According to r2SCAN, a (11-20) slab of rhombohedral AgRu (R-3m) (t_film = 9.5 Å) has a mean distance to the nearest neighbour of 2.622 Å, a distance between the film's outermost nuclei of 8.527 Å and a shortest distance between two atoms of 2.460 Å. At the PBEsol level, tetragonal MnRu2As (P4/mmm) shows a density of states within about 0.4 eV of the Fermi level of 0.615 states/eV per atom, a spin polarisation near the Fermi level of 48.24 % and a largest spin moment on one atom of 3.265 μB. At the LDA level, the point defect Cl_N (next to 3 Mo and 3 V) in trigonal V3Mo5N8 (P-3m1) (1 out of 16) shows a density of states within about 0.4 eV of the Fermi level of 0.456 states/eV per atom. According to r2SCAN, a (11-20) slab of rhombohedral Nb2Co3Zn2 (R-3m) (t_film = 10.5 Å) has a net moment of 0.19 μB per atom. At the rVV10 level, Rh substituting for Ga in GaS (R-3m) (1 in 14) shows a net spin moment of the cell of 2 μB and a largest spin moment on one atom of 0.997 μB. According to HISS+SOC, a (100) slab of monoclinic Pb2HgS3 (C2/m) (t_film = 6.0 Å) has a computed smallest direct gap of 0.490 eV. According to r2SCAN-L, a (10-10) slab of hexagonal Zr2Ga (P6_3/mmc) (t_film = 16.7 Å) (remark: doubtful: it includes the strain energy of another functional's geometry) has a surface energy of 1.89 J/m². According to PBEsol, the point defect As_Si (4-fold site) in tetragonal Ca2Ir4ZnSi3 (P-4m2) (1 out of 9) has a substitution energy of 0.54 eV. According to GAM, a (100) slab of orthorhombic VNbO4 (Cmm2) (t_film = 6.6 Å) has a largest spin moment on one atom of 1.557 μB. According to r2SCAN+rVV10, the (11-20) surface of Na2LiCoH6 (P-3m1) (5.0 Å film) has a surface energy of 0.48 J/m². At the rVV10 level, a free-standing 2D crystal of monoclinic Mo3S2SeTe3 (Cm) (1 ML) shows a cleavage energy of 0.48 J/m². According to BLYP, tetragonal W3MoCr2 (P4/mmm) has a computed band gap of 0.00 eV. According to PBEsol+SOC, cubic YbCo2 (Fd-3m) (remark: 4f moments left out) has a density of states within about 0.4 eV of the Fermi level of 1.280 states/eV per atom, a largest spin moment on one atom of 0.953 μB and a largest orbital moment on one atom, in size of 0.083 μB. At the HSE06 level, monoclinic Ni3Bi2Te2 (C2/m) (remark: doubtful: it includes the strain energy of another functional's geometry) shows an energy of formation of -0.19 eV per atom. At the HSE06 level, a (001) slab of orthorhombic ScAgSe2 (P2_12_12_1) (t_film = 19.6 Å) shows a mean distance to the nearest neighbour of 2.648 Å, a distance between the film's outermost nuclei of 19.35 Å and a shortest distance between two atoms of 2.527 Å. According to r2SCAN+D3(BJ)-ATM, tetragonal Sc4ZrZn (P4/mmm) has an energy of formation of -0.12 eV per atom. According to MACE-MPA-0 (machine-learned potential), the neutral point defect Ti_Zr (site 1 of 2) in rhombohedral Zr4TiC5 (R-3m) (relative to the pure elements, supercell of 30 atoms) has a defect formation energy of 0.46 eV. According to HSE06, a (100) slab of tetragonal W2IrRh (I4/mmm) (t_film = 7.7 Å) has a computed band gap of 0.00 eV. At the mBEEF level, a free-standing 2D crystal of rhombohedral Na2HfI6 (R-3) (1 ML) shows an electron affinity of 4.25 eV. At the r2SCAN level, the neutral point defect V_Cl in trigonal cesium tin(IV) chloride (P-3m1) (27-atom supercell) shows a computed widest gap near the Fermi level of 1.813 eV and a computed gap between filled and empty levels of 0.694 eV. As measured, undoped Cs2SnCl6 (Fm-3m) has an optical gap of 4.53 eV (powder, diffuse reflectance). According to PBEsol, the point defect Cu_Pd in trigonal PdFeTe2 (P-3m1) (1 out of 9) (remark: doubtful) has a lattice constant a of 3.990 Å, a lattice constant c of 5.473 Å, a mean distance from the doped site to its 8 nearest neighbours of 2.731 Å and a change in volume per atom of 0.185 %. According to rMS-RPBEl, a (11-20) slab of rhombohedral AuInSn2 (R3m) (t_film = 6.5 Å) has a work function of 3.97 eV. At the HSE06 level, the (010) surface of Cu2SnS3 (Imm2) (5.7 Å film) shows an ionization potential of 5.84 eV. Experimentally, Cu2SnS3 (Cc) has an ionisation energy of 5.18 eV (powder, photoemission yield spectroscopy). At the rVV10 level, a free-standing 2D crystal of monoclinic InBiS (C2/m) (2-layer stack) shows an ionization potential of 4.82 eV.